Simulation summary

[r²SCAN+rVV10] TlPt2O3 in R-3m: volume = 16.3 Å³ per atom
[r²SCAN+D4] LiNb2Te4 in P-3m1: volume = 24.7 Å³ per atom
[r²SCAN+U] CsNaFeO3 in Cmcm: volume = 15.3 Å³ per atom
[r²SCAN+rVV10] alpha-sodium hydroxide: volume = 10.2 Å³ per atom [lab value: NaOH (P21/m): volume 10.98 Å³/atom (diffraction)]
[r²SCAN+rVV10] tungsten triselenide in Ama2: volume = 27.9 Å³ per atom
[r2SCAN] iron(II) molybdate in I4_1md: volume = 10.8 Å³ per atom
[r2SCAN] Hf3Ni2Ru2Si4 in Imm2: volume = 14.7 Å³ per atom
[PBE] CsNbN2 in I-42d: volume = 21.7 Å³ per atom
[HSEsol] AgAlS2 in R-3m: volume = 16.9 Å³ per atom [lab value: AgAlS2 (P3m1): volume 18.14 Å³/atom (diffraction)]
[r2SCAN] LaPd3O in P4/nmm: volume = 17.9 Å³ per atom
[r2SCAN] Li13Pd3 in C2/m: volume = 15.6 Å³ per atom
[r2SCAN] EuMnB4 in Cmmm: volume = 10.1 Å³ per atom
[r2SCAN] Ca2Mn2CuAs3 in P63/mmc: volume = 20.9 Å³ per atom
[HSEsol] BaCdOTe in P63mc: volume = 27.3 Å³ per atom
[r²SCAN+U] Mn3F8 in P-1: volume = 13.4 Å³ per atom
[r²SCAN+D4] NH4HPCl3 in P-1: volume = 15.3 Å³ per atom